{"formula": "trigonal Cd₂STe", "sg": "P3m1, No. 156", "xc": "optB88-vdW", "remark": "without LO-TO splitting", "highest-frequency Γ mode without LO–TO splitting [1/cm]": 242}
{"formula": "orthorhombic CdZnTe₂", "sg": "Pmc2₁, No. 26", "xc": "PET-MAD-S 1.6 (machine-learned potential)", "remark": "without LO-TO splitting", "highest-frequency Γ mode without LO–TO splitting [1/cm]": 179}
{"formula": "SnSi3", "sg": "R3m", "case": "+1.5% uniaxial strain along [11-20], other dimensions held", "xc": "AM05", "remark": "without LO-TO splitting", "highest-frequency Γ mode without LO–TO splitting [1/cm]": 465}
{"formula": "AlCu", "sg": "P-6m2", "case": "-1% uniaxial strain along [1-100]", "xc": "PBE", "remark": "without LO-TO splitting", "highest-frequency Γ mode without LO–TO splitting [1/cm]": 302}
{"formula": "1T-TaSe2", "sg": "P-3m1", "case": "-3% biaxial strain in the (0001) plane", "xc": "PBE+D3(BJ)", "remark": "without LO-TO splitting", "highest-frequency Γ mode without LO–TO splitting [1/cm]": 279}
{"formula": "trigonal In₃Al₂BN₆", "sg": "P3m1, No. 156", "xc": "PET-OMAD-S (machine-learned potential)", "remark": "without LO-TO splitting", "highest-frequency Γ mode without LO–TO splitting [1/cm]": 1149}
{"formula": "GeZn5O6", "sg": "P3m1", "xc": "MACE-MPA-0 (machine-learned potential)", "remark": "without LO-TO splitting", "highest-frequency Γ mode without LO–TO splitting [1/cm]": 546}
{"formula": "cubic HgAg₃", "sg": "Pm-3m, No. 221", "xc": "LDA", "remark": "without LO-TO splitting", "highest-frequency Γ mode without LO–TO splitting [1/cm]": 162}
{"formula": "WZ AlAs", "case": "uniaxial strain ε = -0.75% along [1-100]", "xc": "LDA", "remark": "without LO-TO splitting", "highest-frequency Γ mode without LO–TO splitting [1/cm]": 365, "expt.": "unstrained AlAs (zinc blende, F-43m): highest zone-centre phonon 363 cm⁻¹ (Raman)"}
{"formula": "monoclinic InScO₃", "sg": "P2/m, No. 10", "xc": "SevenNet-0 (machine-learned potential)", "remark": "without LO-TO splitting", "highest-frequency Γ mode without LO–TO splitting [1/cm]": 580}
{"formula": "rhombohedral Ga₂Al₂AsSb₃", "sg": "R3m, No. 160", "case": "uniaxial strain ε = -1.5% along [0001]", "xc": "PET-OMat-S (machine-learned potential)", "remark": "without LO-TO splitting", "highest-frequency Γ mode without LO–TO splitting [1/cm]": 328}
{"formula": "rhombohedral Cd₅S₂SeTe₂", "sg": "R3m, No. 160", "xc": "Stillinger-Weber (force field)", "remark": "without LO-TO splitting", "highest-frequency Γ mode without LO–TO splitting [1/cm]": 350}
{"formula": "orthorhombic ZrTaGe₂", "sg": "Pmmm, No. 47", "xc": "PET-MAD-S 1.6 (machine-learned potential)", "remark": "without LO-TO splitting", "highest-frequency Γ mode without LO–TO splitting [1/cm]": 295}
{"formula": "orthorhombic SnSiO₄", "sg": "Cmmm, No. 65", "case": "uniaxial strain ε = +1% along [001]", "xc": "PBE", "remark": "without LO-TO splitting", "highest-frequency Γ mode without LO–TO splitting [1/cm]": 799}
{"formula": "YIn2GaN4", "sg": "Cm", "xc": "PBE", "remark": "without LO-TO splitting", "highest-frequency Γ mode without LO–TO splitting [1/cm]": 605}
{"formula": "cubic CoAg₂", "sg": "Fm-3m, No. 225", "xc": "EAM (force field)", "remark": "without LO-TO splitting", "highest-frequency Γ mode without LO–TO splitting [1/cm]": 216}
{"formula": "cubic Fe₃Pb", "sg": "Fm-3m, No. 225", "xc": "r2SCAN", "remark": "without LO-TO splitting", "highest-frequency Γ mode without LO–TO splitting [1/cm]": 222}
{"formula": "hexagonal SrInBi", "sg": "P6₃/mmc, No. 194", "xc": "PET-OMAD-S (machine-learned potential)", "remark": "without LO-TO splitting", "highest-frequency Γ mode without LO–TO splitting [1/cm]": 139}
{"formula": "tetragonal CaPbS₂", "sg": "P4/mmm, No. 123", "xc": "PBE", "remark": "without LO-TO splitting", "highest-frequency Γ mode without LO–TO splitting [1/cm]": 176}
{"formula": "MoSSe", "case": "sheet, -2% biaxial strain in its plane", "xc": "PBEsol", "remark": "without LO-TO splitting", "highest-frequency Γ mode without LO–TO splitting [1/cm]": 450}
{"formula": "orthorhombic GeSiO₄", "sg": "Cmmm, No. 65", "case": "(001)-plane biaxial strain: +2%, cell clamped out of plane", "xc": "rigid-ion Morse (force field)", "remark": "without LO-TO splitting", "highest-frequency Γ mode without LO–TO splitting [1/cm]": 956}
{"formula": "GaAlSb2", "sg": "P3m1", "case": "-1.5% biaxial strain in the (10-10) plane, other dimensions held", "xc": "PET-OMAD-S (machine-learned potential)", "remark": "without LO-TO splitting", "highest-frequency Γ mode without LO–TO splitting [1/cm]": 337}
{"formula": "Rb2NiTe2", "sg": "Immm", "xc": "LDA", "remark": "without LO-TO splitting", "highest-frequency Γ mode without LO–TO splitting [1/cm]": 254}
{"formula": "half-Heusler HfPdSn", "xc": "r2SCAN", "remark": "without LO-TO splitting", "highest-frequency Γ mode without LO–TO splitting [1/cm]": 191}
{"formula": "tetragonal Cu₃Br₂I", "sg": "I4/mmm, No. 139", "xc": "MACE-MPA-0 (machine-learned potential)", "remark": "without LO-TO splitting", "highest-frequency Γ mode without LO–TO splitting [1/cm]": 132}
{"formula": "MgSnN2", "sg": "R3m", "xc": "PET-OMAD-S (machine-learned potential)", "remark": "without LO-TO splitting", "highest-frequency Γ mode without LO–TO splitting [1/cm]": 660}
{"formula": "NaInF4", "sg": "R-3m", "xc": "PET-MAD-S 1.6 (machine-learned potential)", "remark": "without LO-TO splitting", "highest-frequency Γ mode without LO–TO splitting [1/cm]": 490}
{"formula": "CdI2-type SnSe₂", "case": "[11-20] axis strained by +1.5%, remaining dimensions unchanged", "xc": "PBE+D3", "remark": "without LO-TO splitting", "highest-frequency Γ mode without LO–TO splitting [1/cm]": 235}
{"formula": "orthorhombic TaNb₂C₃", "sg": "Immm, No. 71", "xc": "MACE-MPA-0 (machine-learned potential)", "remark": "without LO-TO splitting", "highest-frequency Γ mode without LO–TO splitting [1/cm]": 627}
{"formula": "SnGe2HfO8", "sg": "Cmm2", "xc": "PET-MAD-S 1.6 (machine-learned potential)", "remark": "without LO-TO splitting", "highest-frequency Γ mode without LO–TO splitting [1/cm]": 827}
{"formula": "rutile (TiO₂)", "xc": "PBE", "remark": "without LO-TO splitting", "highest-frequency Γ mode without LO–TO splitting [1/cm]": 770, "expt.": "highest zone-centre phonon 826 cm⁻¹ (rutile, Raman-active B2g mode)"}
{"formula": "rock-salt CdO", "case": "uniaxial strain ε = +0.8% along [110]", "xc": "PET-OMat-S (machine-learned potential)", "remark": "without LO-TO splitting", "highest-frequency Γ mode without LO–TO splitting [1/cm]": 240, "expt.": "unstrained CdO (rocksalt, Fm-3m): highest zone-centre phonon 262 cm⁻¹ (infrared measurements)"}